Simulation summary

ZnSnO3 (R32), +2.4% biaxial strain in the (0001) plane, other dimensions held | GLLB-SC | calculated smallest valence-to-conduction band gap at the same k-point 2.567 eV [measured: unstrained ZnSnO3 (R-3): band gap = 3.7 eV (powder, optical absorption)]
trigonal ordered AgCl0.5Br0.5 (#156) | r2SCAN meta-GGA | average volume per atom 28.7 A^3/atom